Relaxed structures from a DFT study of Ce on Ge's site in GeSe2 (I-42d)

They can include metastable forms and reference structures, such as a clean host or a free molecule. Learned potentials proposed many of the starting structures, and made any amorphous part.

A periodic cell (CeGe15Se32), relaxed in r2SCAN+rVV10 with forces of up to 0.11 eV/Å left:
48
Lattice="-11.5864 0 0 0 -11.5864 0 -5.7932 -5.7932 9.6418" pbc="T T T"
Ce -11.022 -0.464 0.701
Se -7.218 -7.224 1.117
Se -4.381 -4.318 1.147
Se -4.354 -10.133 1.192
Se -9.875 -9.612 1.166
Se -1.413 -7.129 1.207
Se -10.3 -4.21 1.208
Se -7.218 -1.439 1.227
Se -1.77 -1.74 1.346
Ge -5.781 -8.635 2.363
Ge -11.447 -8.459 2.424
Ge -5.838 -2.963 2.421
Ge -11.917 -3.108 2.568
Se -12.874 -10.065 3.462
Se -4.259 -7.223 3.508
Se -7.349 -4.401 3.543
Se -7.211 -10.011 3.647
Se -10.389 -13.162 3.666
Se -4.458 -13.141 3.725
Se -10.121 -7.011 3.766
Se -13.145 -4.553 3.918
Ge -2.833 -8.721 4.682
Ge -8.659 -8.536 4.835
Ge -8.677 -2.91 4.81
Ge -3.021 -2.993 4.947
Se -4.292 -10.233 5.769
Se -7.259 -12.944 5.879
Se -10.119 -10.064 5.943
Se -12.961 -7.298 5.89
Se -13.098 -13.111 6.055
Se -7.189 -7.205 6.106
Se -4.401 -4.441 6.189
Se -9.984 -4.277 6.216
Ge -8.718 -11.552 7.136
Ge -14.491 -11.554 7.161
Ge -14.448 -5.969 7.181
Ge -8.507 -5.735 7.436
Se -15.761 -7.583 8.197
Se -10.158 -12.993 8.348
Se -7.278 -10.096 8.322
Se -13.092 -16.036 8.429
Se -15.984 -12.945 8.358
Se -13.094 -10.1 8.412
Se -10.121 -7.216 8.411
Se -6.988 -16.194 8.79
Ge -11.598 -11.55 9.556
Ge -5.839 -11.509 9.553
Ge -11.565 -5.8 9.634

A periodic cell (CeGe15Se32, charge +2), relaxed in r2SCAN+rVV10 with forces of up to 0.18 eV/Å left:
48
Lattice="-11.5864 0 0 0 -11.5864 0 -5.7932 -5.7932 9.6418" pbc="T T T"
Ge -0.012 -5.798 0.014
Ge -5.792 -11.591 0.234
Ge -5.795 -5.798 0.202
Se -10.726 -10.748 0.921
Se -0.897 -0.803 0.88
Se -10.112 -4.296 1.124
Se -1.486 -7.278 1.176
Se -7.243 -7.267 1.38
Se -4.35 -4.346 1.393
Se -7.234 -1.442 1.438
Se -4.358 -10.164 1.457
Ge -11.454 -2.648 2.178
Ge -11.735 -8.908 2.255
Ge -5.809 -8.698 2.612
Ge -5.777 -2.888 2.608
Se -10.079 -7.561 3.288
Se -13.065 -3.985 3.278
Se -10.056 -12.942 3.567
Se -13.09 -10.237 3.636
Se -4.425 -12.924 3.822
Se -4.347 -7.259 3.814
Se -7.205 -4.329 3.847
Se -7.14 -10.233 3.867
Ge -14.309 -14.221 4.764
Ge -8.844 -8.921 4.779
Ge -8.833 -14.495 4.854
Ge -14.375 -8.702 4.897
Se -12.689 -7.245 5.74
Se -10.478 -4.402 5.696
Se -3.887 -4.457 5.94
Se -7.638 -7.147 6.029
Se -7.423 -13.046 6.095
Se -4.213 -10.168 6.121
Se -12.86 -13.042 6.174
Se -10.287 -10.139 6.161
Ge -13.982 -5.929 7.2
Ge -9.164 -5.649 7.217
Ge -14.38 -11.607 7.34
Ge -8.798 -11.581 7.346
Ce -5.785 -5.688 7.662
Se -7.874 -15.719 8.443
Se -15.367 -7.389 8.383
Se -15.912 -13.035 8.487
Se -7.257 -10.145 8.464
Se -12.916 -15.923 8.574
Se -10.158 -13.028 8.621
Se -13.003 -10.163 8.603
Se -10.217 -7.245 8.598

A periodic cell (CeGe15Se32, charge -2), relaxed in r2SCAN+rVV10 with forces of up to 0.17 eV/Å left:
48
Lattice="-11.5864 0 0 0 -11.5864 0 -5.7932 -5.7932 9.6418" pbc="T T T"
Ge -5.822 -0.082 0.124
Ce -11.66 -11.626 0.488
Se -1.981 -2.005 0.842
Se -7.19 -7.292 1.128
Se -4.258 -4.362 1.056
Se -9.815 -9.638 1.192
Se -4.366 -10.215 1.327
Se -1.355 -7.212 1.276
Se -10.278 -4.309 1.332
Se -7.193 -1.559 1.39
Ge -11.973 -2.873 2.303
Ge -5.784 -8.675 2.443
Ge -11.372 -8.527 2.491
Ge -5.681 -3.072 2.475
Se -10.77 -12.607 3.036
Se -12.861 -10.08 3.593
Se -4.291 -7.22 3.569
Se -4.307 -13.135 3.699
Se -7.178 -10.058 3.765
Se -6.88 -4.561 3.777
Se -13.049 -4.394 3.796
Se -10.109 -7.099 3.888
Ge -8.704 -2.921 4.327
Ge -14.41 -8.662 4.75
Ge -14.51 -14.555 4.968
Ge -8.642 -8.62 4.962
Se -7.237 -13.131 5.848
Se -10.106 -4.303 5.847
Se -4.259 -10.165 5.9
Se -12.976 -7.196 5.939
Se -13.022 -13.092 6.119
Se -10.061 -10.175 6.066
Se -4.314 -4.405 6.25
Se -7.28 -7.186 6.255
Ge -8.599 -11.762 7.106
Ge -14.432 -11.54 7.22
Ge -14.432 -5.925 7.335
Ge -8.806 -5.612 7.259
Se -7.194 -10.269 8.308
Se -10.103 -13.1 8.4
Se -15.85 -12.982 8.434
Se -10.255 -7.199 8.379
Se -13.027 -16.015 8.543
Se -7.461 -15.772 8.494
Se -12.999 -10.136 8.47
Se -15.726 -7.413 8.523
Ge -17.339 -11.579 9.64
Ge -11.521 -11.628 9.595

A periodic cell (CeGe15Se32, charge -3, atomic moments summing to 1 μB), relaxed in r2SCAN+rVV10:
48
Lattice="-11.5864 0 0 0 -11.5864 0 -5.7932 -5.7932 9.6418" pbc="T T T"
Ge -11.544 -5.789 0.054
Ge -5.821 -0.087 0.137
Ce -11.647 -11.595 0.346
Se -2.011 -1.994 0.853
Se -4.242 -4.324 1.003
Se -7.198 -7.302 1.116
Se -9.737 -9.637 1.22
Se -1.328 -7.259 1.312
Se -4.376 -10.233 1.367
Se -10.296 -4.289 1.38
Se -7.193 -1.563 1.409
Ge -12.012 -2.808 2.319
Ge -5.792 -8.669 2.451
Ge -11.321 -8.593 2.501
Ge -5.663 -3.085 2.472
Se -10.806 -12.551 3.04
Se -12.85 -10.136 3.593
Se -4.276 -7.232 3.559
Se -4.318 -13.151 3.734
Se -7.155 -10.043 3.816
Se -6.835 -4.58 3.782
Se -13.067 -4.379 3.805
Se -10.115 -7.126 3.92
Ge -8.724 -2.948 4.214
Ge -14.376 -8.68 4.724
Ge -14.525 -14.574 5.001
Ge -8.628 -8.607 5.006
Se -7.288 -13.109 5.754
Se -10.141 -4.303 5.755
Se -4.254 -10.17 5.877
Se -12.946 -7.191 5.892
Se -13.034 -13.103 6.143
Se -10.051 -10.154 6.119
Se -7.279 -7.145 6.287
Se -4.318 -4.429 6.298
Ge -8.603 -11.789 7.103
Ge -14.446 -11.538 7.22
Ge -8.823 -5.531 7.227
Ge -14.406 -5.97 7.32
Se -7.203 -10.311 8.337
Se -10.255 -7.152 8.349
Se -10.113 -13.112 8.412
Se -7.57 -15.652 8.47
Se -15.845 -12.969 8.469
Se -13.008 -10.144 8.475
Se -15.654 -7.487 8.486
Se -13.034 -16.037 8.551
Ge -11.519 -11.625 9.605

A periodic cell (CeGe15Se32, charge -1, atomic moments summing to 0.9 μB), relaxed in r2SCAN+rVV10 with forces of up to 0.13 eV/Å left:
48
Lattice="-11.5864 0 0 0 -11.5864 0 -5.7932 -5.7932 9.6418" pbc="T T T"
Ge -5.775 -0.016 0.006
Ce -10.884 -0.573 0.699
Se -9.896 -9.553 1.113
Se -7.225 -7.234 1.088
Se -4.37 -4.296 1.121
Se -4.34 -10.139 1.189
Se -1.419 -7.067 1.242
Se -10.297 -4.179 1.227
Se -7.231 -1.457 1.233
Se -1.773 -1.751 1.356
Ge -5.782 -8.639 2.342
Ge -11.44 -8.455 2.397
Ge -5.84 -2.981 2.423
Ge -11.954 -3.091 2.574
Se -12.89 -10.055 3.424
Se -4.26 -7.234 3.492
Se -7.353 -4.404 3.55
Se -10.378 -13.19 3.698
Se -7.21 -9.988 3.658
Se -4.478 -13.166 3.751
Se -10.13 -7.025 3.793
Se -13.13 -4.546 3.961
Ge -2.819 -8.724 4.671
Ge -8.674 -2.915 4.846
Ge -8.659 -8.524 4.868
Ge -3.017 -2.996 4.981
Se -4.291 -10.267 5.714
Se -7.235 -12.929 5.882
Se -10.125 -10.08 5.934
Se -12.949 -7.281 5.851
Se -13.093 -13.098 6.074
Se -7.168 -7.238 6.153
Se -4.401 -4.411 6.255
Se -9.963 -4.284 6.261
Ge -8.704 -11.548 7.13
Ge -14.497 -11.535 7.156
Ge -14.463 -6.011 7.178
Ge -8.456 -5.72 7.481
Se -15.74 -7.684 8.077
Se -10.167 -12.981 8.332
Se -7.296 -10.085 8.346
Se -15.982 -12.916 8.368
Se -13.123 -10.087 8.446
Se -10.104 -7.199 8.437
Se -13.128 -16.072 8.46
Se -6.922 -16.204 8.779
Ge -11.6 -11.542 9.553
Ge -5.832 -11.478 9.577

A periodic cell (CeGe15Se32, charge +1, atomic moments summing to 0.7 μB), relaxed in r2SCAN+rVV10 with forces of up to 0.15 eV/Å left:
48
Lattice="-11.5864 0 0 0 -11.5864 0 -5.7932 -5.7932 9.6418" pbc="T T T"
Ce -10.376 -0.595 0.77
Se -7.268 -7.179 1.113
Se -4.396 -4.309 1.145
Se -4.446 -10.116 1.154
Se -9.929 -9.533 1.233
Se -1.439 -7.11 1.161
Se -10.177 -4.231 1.224
Se -7.246 -1.512 1.211
Se -1.345 -1.529 1.339
Ge -5.85 -8.599 2.36
Ge -11.567 -8.459 2.465
Ge -5.831 -2.995 2.459
Ge -11.774 -3.096 2.59
Se -13.018 -10.076 3.435
Se -4.31 -7.206 3.506
Se -4.382 -13.095 3.598
Se -7.298 -4.417 3.639
Se -7.238 -9.999 3.66
Se -10.275 -13.187 3.767
Se -13.125 -4.546 3.821
Se -10.259 -7.03 3.852
Ge -2.914 -8.732 4.676
Ge -8.758 -8.567 4.837
Ge -8.578 -14.485 4.924
Ge -2.972 -2.953 4.853
Se -4.335 -10.244 5.823
Se -13.042 -7.326 5.934
Se -13.075 -13.132 6.047
Se -7.168 -12.915 5.971
Se -10.149 -10.12 5.971
Se -7.238 -7.242 6.053
Se -4.434 -4.371 6.055
Se -9.894 -4.273 6.332
Ge -14.61 -5.995 7.068
Ge -14.478 -11.577 7.151
Ge -8.684 -11.535 7.183
Ge -8.433 -5.768 7.5
Se -16.202 -7.515 7.882
Se -10.152 -12.988 8.362
Se -15.972 -12.946 8.367
Se -13.077 -10.101 8.357
Se -7.278 -10.056 8.398
Se -10.129 -7.192 8.446
Se -13.444 -16.182 8.617
Se -6.654 -16.354 8.725
Ge -11.606 -11.544 9.55
Ge -5.794 -11.48 9.574
Ge -11.633 -5.813 9.629

A periodic cell (CeGe15Se32, charge -4), relaxed in r2SCAN+rVV10 with forces of up to 0.11 eV/Å left:
48
Lattice="-11.5864 0 0 0 -11.5864 0 -5.7932 -5.7932 9.6418" pbc="T T T"
Ge -11.549 -5.862 0.05
Ge -5.792 -11.516 0.193
Ce -0.335 -11.224 0.276
Se -9.635 -9.769 0.851
Se -7.245 -7.179 0.984
Se -4.4 -4.286 1.051
Se -1.504 -1.962 1.169
Se -1.255 -7.458 1.252
Se -4.388 -10.017 1.42
Se -10.113 -4.529 1.363
Se -7.255 -1.365 1.39
Ge -11.164 -8.854 2.336
Ge -5.839 -8.392 2.462
Ge -5.875 -2.993 2.468
Ge -11.571 -3.044 2.55
Se -12.446 -10.657 3.032
Se -4.337 -13.156 3.612
Se -7.217 -9.93 3.635
Se -10.135 -13.207 3.682
Se -13.1 -4.499 3.709
Se -7.255 -4.339 3.73
Se -10.248 -7.291 3.834
Se -4.622 -6.959 3.812
Ge -2.845 -8.64 4.414
Ge -14.496 -2.989 4.871
Ge -8.654 -8.624 4.977
Ge -8.703 -14.536 5.287
Se -6.991 -12.539 5.73
Se -10.522 -4.819 5.727
Se -4.387 -10.022 5.869
Se -13.093 -12.99 5.958
Se -13.083 -7.252 5.977
Se -10.066 -10.09 6.167
Se -4.284 -4.365 6.223
Se -7.342 -7.196 6.299
Ge -14.586 -11.445 7.052
Ge -8.495 -11.59 7.163
Ge -8.982 -5.673 7.194
Ge -14.414 -5.93 7.341
Se -7.585 -15.564 8.013
Se -10.066 -13.035 8.319
Se -13.02 -10.099 8.261
Se -15.876 -12.953 8.355
Se -12.915 -15.963 8.45
Se -7.29 -10.195 8.649
Se -15.898 -7.174 8.606
Se -10.022 -7.136 8.774
Ge -11.561 -11.548 9.452

A periodic cell (CeGe15Se32, charge +2), relaxed in HSE06:
48
Lattice="-11.5864 0 0 0 -11.5864 0 -5.7932 -5.7932 9.6418" pbc="T T T"
Ge -11.586 -5.795 0.007
Ge -5.796 -11.591 0.213
Ge -5.801 -5.797 0.189
Se -0.885 -0.792 0.924
Se -10.733 -10.767 0.957
Se -10.153 -4.283 1.146
Se -1.442 -7.287 1.173
Se -4.357 -10.178 1.427
Se -7.228 -7.282 1.355
Se -4.37 -4.335 1.369
Se -7.237 -1.43 1.409
Ge -11.464 -2.647 2.232
Ge -11.722 -8.907 2.282
Ge -5.787 -8.697 2.573
Ge -5.794 -2.885 2.571
Se -10.055 -7.572 3.3
Se -13.091 -3.999 3.288
Se -10.048 -12.935 3.576
Se -13.089 -10.231 3.64
Se -4.449 -12.953 3.818
Se -4.327 -7.277 3.767
Se -7.219 -4.305 3.809
Se -7.099 -10.195 3.876
Ge -8.811 -14.481 4.843
Ge -14.349 -14.243 4.764
Ge -8.809 -8.913 4.789
Ge -14.39 -8.705 4.882
Se -10.439 -4.375 5.714
Se -12.731 -7.252 5.756
Se -7.598 -7.12 6.04
Se -3.949 -4.479 5.953
Se -7.424 -13.04 6.093
Se -4.203 -10.177 6.105
Se -12.925 -13.062 6.182
Se -10.247 -10.123 6.169
Ge -14.023 -5.922 7.18
Ge -9.134 -5.644 7.2
Ge -8.788 -11.581 7.348
Ge -14.391 -11.6 7.353
Ce -5.789 -5.722 7.757
Se -15.38 -7.397 8.393
Se -7.834 -15.728 8.45
Se -15.905 -13.029 8.493
Se -7.256 -10.159 8.472
Se -12.943 -15.951 8.561
Se -10.16 -13.009 8.61
Se -13.002 -10.165 8.596
Se -10.209 -7.214 8.572

A periodic cell (CeGe15Se32, charge +2), relaxed in HSE06:
48
Lattice="-11.5864 0 0 0 -11.5864 0 -5.7932 -5.7932 9.6418" pbc="T T T"
Ge -11.56 -5.805 0.062
Ge -5.803 -11.627 0.171
Ge -5.849 -5.732 0.211
Se -10.69 -10.696 1.022
Se -0.851 -0.709 0.972
Se -10.136 -4.235 1.132
Se -1.423 -7.274 1.244
Se -7.204 -7.326 1.338
Se -4.329 -10.272 1.429
Se -4.376 -4.309 1.384
Se -7.249 -1.436 1.393
Ge -11.446 -2.591 2.208
Ge -11.693 -8.891 2.367
Ge -5.729 -8.721 2.542
Ge -5.793 -2.855 2.591
Se -13.116 -3.898 3.214
Se -10.029 -7.542 3.363
Se -10.017 -12.933 3.602
Se -13.095 -10.225 3.673
Se -4.295 -7.284 3.727
Se -7.09 -10.201 3.827
Se -7.203 -4.347 3.771
Se -4.513 -12.922 3.896
Ge -14.345 -14.198 4.772
Ge -8.723 -8.871 4.814
Ge -8.88 -3.023 4.781
Ge -14.399 -8.706 4.913
Se -10.537 -4.516 5.538
Se -12.705 -7.301 5.776
Se -3.832 -4.534 5.777
Se -10.134 -10.243 6.098
Se -4.232 -10.182 6.115
Se -7.565 -7.086 6.058
Se -12.912 -13.035 6.2
Se -7.476 -13.414 6.326
Ge -9.226 -5.682 7.11
Ge -13.999 -5.942 7.17
Ge -8.749 -11.657 7.4
Ge -14.399 -11.584 7.355
Ce -5.762 -5.406 7.759
Se -8.222 -15.576 8.435
Se -7.199 -10.213 8.433
Se -15.414 -7.323 8.36
Se -12.863 -15.943 8.492
Se -15.873 -13.032 8.544
Se -10.231 -12.974 8.649
Se -13.058 -10.12 8.616
Se -10.193 -7.254 8.553

A periodic cell (CeGe15Se32, charge +1, net moment 1 μB), relaxed in HSE06:
48
Lattice="-11.5864 0 0 0 -11.5864 0 -5.7932 -5.7932 9.6418" pbc="T T T"
Ce -10.296 -0.671 0.915
Se -1.415 -7.159 1.115
Se -7.25 -7.135 1.062
Se -4.464 -10.147 1.192
Se -4.373 -4.308 1.163
Se -7.187 -1.522 1.189
Se -9.795 -9.404 1.294
Se -10.184 -4.284 1.259
Se -1.343 -1.563 1.402
Ge -5.897 -8.618 2.285
Ge -11.548 -8.393 2.494
Ge -5.801 -2.996 2.474
Ge -11.794 -3.147 2.596
Se -12.982 -10.038 3.423
Se -7.611 -9.941 3.362
Se -4.365 -13.103 3.609
Se -4.423 -7.297 3.569
Se -7.286 -4.392 3.641
Se -10.299 -13.29 3.844
Se -10.328 -6.959 3.909
Se -13.113 -4.56 3.874
Ge -2.914 -8.75 4.692
Ge -8.887 -8.528 4.867
Ge -2.938 -2.941 4.851
Ge -8.559 -14.497 4.959
Se -4.319 -10.251 5.831
Se -13.086 -7.332 5.946
Se -13.065 -13.091 6.029
Se -7.174 -12.881 5.953
Se -10.188 -10.157 5.962
Se -7.254 -7.335 6.016
Se -4.397 -4.314 6.064
Se -9.841 -4.291 6.381
Ge -14.604 -5.945 7.065
Ge -14.478 -11.589 7.156
Ge -8.673 -11.517 7.176
Ge -8.4 -5.833 7.464
Se -16.269 -7.356 7.873
Se -16.001 -12.932 8.354
Se -10.131 -12.95 8.366
Se -13.089 -10.106 8.365
Se -7.284 -10.056 8.407
Se -13.308 -16.149 8.522
Se -10.067 -7.216 8.478
Se -6.598 -16.484 8.632
Ge -11.578 -11.503 9.54
Ge -5.799 -11.469 9.578
Ge -11.601 -5.825 9.588

A periodic cell (CeGe15Se32), relaxed in HSE06:
48
Lattice="-11.5864 0 0 0 -11.5864 0 -5.7932 -5.7932 9.6418" pbc="T T T"
Ge -5.774 -0.007 0.002
Ce -11.088 -0.435 0.654
Se -7.21 -7.232 1.122
Se -4.362 -10.131 1.192
Se -9.914 -9.642 1.158
Se -1.402 -7.14 1.2
Se -4.392 -4.323 1.161
Se -10.299 -4.232 1.205
Se -7.209 -1.445 1.22
Se -1.752 -1.736 1.347
Ge -5.779 -8.643 2.362
Ge -11.457 -8.459 2.426
Ge -5.833 -2.951 2.42
Ge -11.891 -3.111 2.55
Se -12.874 -10.045 3.476
Se -4.261 -7.247 3.512
Se -10.385 -13.172 3.635
Se -7.346 -4.36 3.552
Se -4.446 -13.154 3.73
Se -7.213 -9.996 3.65
Se -10.122 -7.041 3.765
Se -13.139 -4.538 3.895
Ge -2.835 -8.717 4.694
Ge -8.688 -14.475 4.81
Ge -8.664 -8.549 4.844
Ge -3.007 -2.996 4.941
Se -4.273 -10.231 5.788
Se -7.279 -12.935 5.888
Se -10.116 -10.07 5.943
Se -12.97 -7.291 5.889
Se -13.104 -13.118 6.055
Se -7.204 -7.213 6.109
Se -4.379 -4.446 6.179
Se -9.986 -4.267 6.207
Ge -8.718 -11.538 7.144
Ge -14.484 -11.564 7.164
Ge -14.433 -5.955 7.177
Ge -8.525 -5.739 7.413
Se -15.75 -7.545 8.227
Se -7.266 -10.113 8.333
Se -13.084 -16.049 8.431
Se -10.147 -12.968 8.364
Se -15.977 -12.942 8.357
Se -13.083 -10.127 8.409
Se -10.123 -7.191 8.412
Se -7.01 -16.211 8.781
Ge -11.599 -11.554 9.573
Ge -5.829 -11.518 9.56

A periodic cell (CeGe15Se32, charge -1, net moment 1 μB), relaxed in HSE06:
48
Lattice="-11.5864 0 0 0 -11.5864 0 -5.7932 -5.7932 9.6418" pbc="T T T"
Ge -5.774 -0.024 0.005
Ce -10.939 -0.483 0.65
Se -9.869 -9.51 1.124
Se -7.214 -7.237 1.103
Se -4.373 -10.132 1.191
Se -1.401 -7.081 1.232
Se -4.394 -4.309 1.155
Se -10.303 -4.222 1.236
Se -7.206 -1.454 1.247
Se -1.759 -1.732 1.416
Ge -5.79 -8.645 2.361
Ge -11.426 -8.435 2.401
Ge -5.841 -2.972 2.446
Ge -11.926 -3.102 2.569
Se -12.88 -10.026 3.413
Se -4.264 -7.247 3.497
Se -7.351 -4.38 3.576
Se -10.375 -13.207 3.685
Se -7.213 -9.992 3.666
Se -4.468 -13.177 3.767
Se -10.133 -7.024 3.807
Se -13.118 -4.541 3.953
Ge -2.817 -8.723 4.661
Ge -8.697 -14.492 4.842
Ge -8.669 -8.535 4.853
Ge -3 -3.005 4.97
Se -4.259 -10.267 5.715
Se -12.941 -7.302 5.835
Se -7.272 -12.948 5.908
Se -10.112 -10.082 5.938
Se -13.1 -13.116 6.082
Se -7.219 -7.223 6.141
Se -4.365 -4.451 6.216
Se -9.986 -4.291 6.225
Ge -8.706 -11.537 7.147
Ge -14.486 -11.544 7.154
Ge -14.44 -6.034 7.154
Ge -8.493 -5.707 7.462
Se -15.721 -7.67 8.092
Se -15.983 -12.908 8.35
Se -7.274 -10.093 8.336
Se -10.14 -12.964 8.369
Se -13.091 -10.114 8.424
Se -10.116 -7.19 8.418
Se -13.133 -16.111 8.454
Se -6.994 -16.156 8.757
Ge -11.599 -11.55 9.571
Ge -5.829 -11.488 9.573

A periodic cell (CeGe15Se32, charge -2), relaxed in HSE06:
48
Lattice="-11.5864 0 0 0 -11.5864 0 -5.7932 -5.7932 9.6418" pbc="T T T"
Ge -5.825 -0.086 0.123
Ce -11.656 -11.648 0.51
Se -1.962 -1.986 0.812
Se -7.166 -7.288 1.134
Se -4.277 -4.354 1.059
Se -9.863 -9.663 1.188
Se -4.384 -10.221 1.324
Se -1.348 -7.207 1.271
Se -10.297 -4.304 1.324
Se -7.181 -1.562 1.391
Ge -11.97 -2.864 2.282
Ge -5.78 -8.679 2.443
Ge -11.389 -8.518 2.493
Ge -5.683 -3.069 2.478
Se -10.774 -12.593 2.992
Se -12.864 -10.055 3.596
Se -4.286 -7.237 3.566
Se -4.29 -13.148 3.679
Se -7.191 -10.038 3.753
Se -6.883 -4.534 3.792
Se -13.028 -4.365 3.786
Se -10.12 -7.109 3.885
Ge -8.706 -2.912 4.346
Ge -14.41 -8.66 4.759
Ge -14.505 -14.557 4.958
Ge -8.651 -8.615 4.959
Se -7.241 -13.153 5.879
Se -4.24 -10.166 5.91
Se -12.996 -7.189 5.95
Se -10.072 -4.313 5.873
Se -13.033 -13.1 6.114
Se -10.047 -10.179 6.056
Se -4.304 -4.402 6.234
Se -7.288 -7.204 6.257
Ge -8.593 -11.754 7.105
Ge -14.428 -11.554 7.219
Ge -14.44 -5.911 7.335
Ge -8.79 -5.635 7.272
Se -7.198 -10.274 8.316
Se -10.105 -13.082 8.381
Se -15.851 -12.972 8.441
Se -10.251 -7.189 8.383
Se -13.034 -16.029 8.55
Se -7.43 -15.829 8.537
Se -12.995 -10.156 8.46
Se -15.755 -7.376 8.528
Ge -17.343 -11.577 9.638
Ge -11.514 -11.627 9.589

A periodic cell (CeGe15Se32, charge -2), relaxed in HSE06:
48
Lattice="-11.5864 0 0 0 -11.5864 0 -5.7932 -5.7932 9.6418" pbc="T T T"
Ge -5.805 -11.626 0.069
Ce -11.539 -11.672 0.453
Se -1.98 -1.97 1.011
Se -7.189 -7.3 1.131
Se -4.282 -4.339 1.055
Se -4.377 -10.203 1.309
Se -9.772 -9.605 1.286
Se -1.349 -7.221 1.275
Se -10.314 -4.332 1.287
Se -7.156 -1.539 1.309
Ge -11.985 -2.966 2.347
Ge -5.781 -8.676 2.435
Ge -5.694 -3.029 2.436
Ge -11.352 -8.498 2.501
Se -10.632 -12.863 3.214
Se -12.827 -10.057 3.572
Se -4.258 -7.263 3.555
Se -7.055 -4.47 3.644
Se -4.367 -13.168 3.758
Se -7.158 -10.016 3.795
Se -13.087 -4.464 3.819
Se -10.119 -7.07 3.92
Ge -8.714 -2.842 4.465
Ge -14.393 -8.704 4.748
Ge -8.65 -8.587 4.957
Ge -14.519 -3.009 4.963
Se -7.266 -13.032 5.841
Se -4.248 -10.209 5.865
Se -12.964 -7.238 5.916
Se -10.12 -4.222 5.871
Se -13.048 -13.113 6.093
Se -10.073 -10.136 6.055
Se -7.294 -7.151 6.232
Se -4.316 -4.437 6.237
Ge -8.645 -11.687 7.137
Ge -14.45 -11.582 7.204
Ge -14.427 -5.97 7.287
Ge -8.75 -5.547 7.256
Se -7.212 -10.251 8.335
Se -10.199 -7.125 8.344
Se -10.104 -13.057 8.41
Se -15.898 -13.002 8.394
Se -15.663 -7.504 8.444
Se -13.057 -16.033 8.496
Se -7.421 -15.746 8.495
Se -13.03 -10.186 8.467
Ge -17.363 -11.606 9.619
Ge -11.538 -11.622 9.616

A periodic cell (CeGe15Se32, charge -3, net moment 1 μB), relaxed in HSE06:
48
Lattice="-11.5864 0 0 0 -11.5864 0 -5.7932 -5.7932 9.6418" pbc="T T T"
Ge -11.554 -5.778 0.046
Ge -5.822 -0.092 0.139
Ce -11.611 -11.653 0.326
Se -2.027 -2.001 0.845
Se -4.256 -4.323 1.003
Se -7.177 -7.305 1.129
Se -9.771 -9.649 1.249
Se -1.319 -7.245 1.309
Se -4.384 -10.232 1.358
Se -10.325 -4.272 1.366
Se -7.183 -1.572 1.407
Ge -12.029 -2.804 2.306
Ge -5.784 -8.678 2.455
Ge -11.333 -8.566 2.511
Ge -5.664 -3.086 2.472
Se -10.834 -12.557 3.022
Se -12.862 -10.084 3.594
Se -4.272 -7.242 3.562
Se -4.32 -13.166 3.729
Se -7.159 -10.022 3.818
Se -6.829 -4.568 3.793
Se -13.06 -4.362 3.8
Se -10.115 -7.122 3.925
Ge -8.719 -2.934 4.216
Ge -14.378 -8.668 4.745
Ge -14.517 -14.572 4.993
Ge -8.64 -8.604 5.007
Se -7.287 -13.124 5.778
Se -10.119 -4.29 5.769
Se -4.233 -10.175 5.884
Se -12.943 -7.187 5.893
Se -13.038 -13.111 6.143
Se -10.049 -10.151 6.114
Se -7.3 -7.141 6.279
Se -4.298 -4.434 6.281
Ge -8.601 -11.778 7.096
Ge -14.444 -11.557 7.222
Ge -8.819 -5.529 7.233
Ge -14.398 -5.968 7.311
Se -7.223 -10.309 8.345
Se -10.111 -13.094 8.395
Se -10.245 -7.131 8.353
Se -7.55 -15.688 8.5
Se -15.85 -12.959 8.479
Se -13.003 -10.17 8.468
Se -15.633 -7.512 8.452
Se -13.046 -16.056 8.562
Ge -11.514 -11.631 9.604

A periodic cell (CeGe15Se32, charge +1, net moment 1 μB), relaxed in HSE06:
48
Lattice="-11.5864 0 0 0 -11.5864 0 -5.7932 -5.7932 9.6418" pbc="T T T"
Ce -10.389 -0.712 0.945
Se -1.39 -7.178 1.111
Se -7.251 -7.147 1.052
Se -4.385 -4.302 1.15
Se -4.456 -10.153 1.192
Se -7.213 -1.499 1.164
Se -9.781 -9.467 1.308
Se -10.214 -4.278 1.254
Se -1.408 -1.621 1.43
Ge -5.883 -8.617 2.275
Ge -5.828 -2.982 2.442
Ge -11.528 -8.416 2.49
Ge -11.821 -3.18 2.623
Se -7.599 -9.947 3.349
Se -12.974 -10.044 3.434
Se -4.403 -13.1 3.603
Se -4.417 -7.285 3.556
Se -7.296 -4.395 3.612
Se -10.324 -13.316 3.872
Se -10.311 -6.964 3.886
Se -13.155 -4.578 3.896
Ge -2.913 -8.739 4.684
Ge -2.966 -2.928 4.845
Ge -8.871 -8.53 4.853
Ge -8.563 -14.522 4.957
Se -4.332 -10.226 5.827
Se -7.189 -12.888 5.935
Se -10.177 -10.158 5.947
Se -13.088 -7.333 5.949
Se -13.087 -13.063 5.997
Se -7.237 -7.349 6.011
Se -4.406 -4.302 6.079
Se -9.826 -4.315 6.395
Ge -14.496 -11.576 7.147
Ge -14.579 -5.91 7.072
Ge -8.679 -11.527 7.17
Ge -8.381 -5.859 7.471
Se -16.244 -7.326 7.875
Se -15.995 -12.936 8.349
Se -10.145 -12.953 8.357
Se -13.098 -10.103 8.36
Se -7.293 -10.058 8.396
Se -13.227 -16.105 8.456
Se -10.054 -7.229 8.487
Se -6.59 -16.504 8.66
Ge -11.589 -11.503 9.532
Ge -5.807 -11.475 9.557
Ge -11.595 -5.82 9.571
